{"compound": "3R-tantalum disulphide", "system": "-2% [0001] uniaxial strain", "method": "rVV10", "V/N [Å³ per atom]": 19.6, "experiment": "unstrained TaS2 (Fmm2): volume 35.06 Å³/atom (diffraction)"}
{"compound": "rock-salt lead monoselenide", "space_group": "#225", "system": "+1% (110) biaxial strain", "method": "r2SCAN+rVV10", "V/N [Å³ per atom]": 29.3, "experiment": "unstrained PbSe (Fm-3m): volume 28.45 Å³/atom (120 K, diffraction)"}
{"compound": "tetragonal CdZn2BeTe4", "space_group": "#111", "method": "MACE-MPA-0 (machine-learned potential)", "V/N [Å³ per atom]": 29.5}
{"compound": "orthorhombic Ag3Zn3Au2La4", "space_group": "#42", "method": "GGA-PBEsol", "V/N [Å³ per atom]": 22.6}
{"compound": "cubic BiCuLi2", "space_group": "#216", "method": "PET-OMat-S (machine-learned potential)", "V/N [Å³ per atom]": 17.4}
{"compound": "tetragonal SiGe9", "space_group": "#119", "system": "-1.6% [110] uniaxial strain", "method": "GGA-PBEsol", "V/N [Å³ per atom]": 22.3}
{"compound": "Cs3ZnF6", "space_group": "P-1", "method": "vdW-DF3-opt1", "V/N [Å³ per atom]": 19.9}
{"compound": "Sc5C3N", "space_group": "P63mc", "method": "SOGGA", "V/N [Å³ per atom]": 15.2}
{"compound": "rhombohedral SnMgSe2", "space_group": "#166", "system": "under 2 GPa pressure", "method": "r2SCAN+SOC", "V/N [Å³ per atom]": 23.3}
{"compound": "tetragonal InSc2N3", "space_group": "#139", "system": "+1.5% (001) biaxial strain", "method": "SCAN", "V/N [Å³ per atom]": 12.1}
{"compound": "hexagonal yttrium dialuminide (YAl2)", "space_group": "#191", "method": "r²SCAN", "V/N [Å³ per atom]": 20.9}
{"compound": "orthorhombic BiBa4AsO8", "space_group": "#65", "method": "GGA-PBEsol", "V/N [Å³ per atom]": 16.4}
{"compound": "cubic RuNbAs", "space_group": "#216", "method": "GGA-PBEsol", "V/N [Å³ per atom]": 17.1}
{"compound": "trigonal elemental selenium", "system": "-2.25% (10-10) biaxial strain", "method": "PET-OMat-S+D3(BJ) (machine-learned potential)", "V/N [Å³ per atom]": 24.9, "experiment": "unstrained Se (P3121): volume 27.26 Å³/atom (diffraction)"}
{"compound": "cubic Cr4TaTi", "space_group": "#216", "method": "optB88-vdW", "V/N [Å³ per atom]": 13.5}
{"compound": "rhombohedral Sc2CO", "space_group": "#166", "method": "BEEF-vdW", "V/N [Å³ per atom]": 13.8}
{"compound": "Ba4P2FBr", "space_group": "P2/m", "method": "r2SCAN+D4", "V/N [Å³ per atom]": 33.9}
{"compound": "cubic NiScAs", "space_group": "#216", "system": "-0.5% (001) biaxial strain", "method": "r²SCAN", "V/N [Å³ per atom]": 16.1}
{"compound": "orthorhombic Ga3AlZn4La2", "space_group": "#21", "method": "r2SCAN+SOC", "V/N [Å³ per atom]": 19.5}
{"compound": "rhombohedral IrCo3Sc2", "space_group": "#166", "method": "SevenNet-l3i5 (machine-learned potential)", "V/N [Å³ per atom]": 14.5}
{"compound": "rhombohedral HfGa2MgO6", "space_group": "#146", "system": "+2.4% [11-20] uniaxial strain", "method": "MACE-MPA-0 (machine-learned potential)", "V/N [Å³ per atom]": 10.9}
{"compound": "hexagonal PtB3", "space_group": "#187", "method": "DFT-LDA", "V/N [Å³ per atom]": 8.6}
{"compound": "Mg3GaO", "space_group": "Pm-3m", "method": "r2SCAN+rVV10", "V/N [Å³ per atom]": 15.1}
{"compound": "tetragonal Zn3Ni2Co", "space_group": "#123", "method": "r²SCAN", "V/N [Å³ per atom]": 11.5}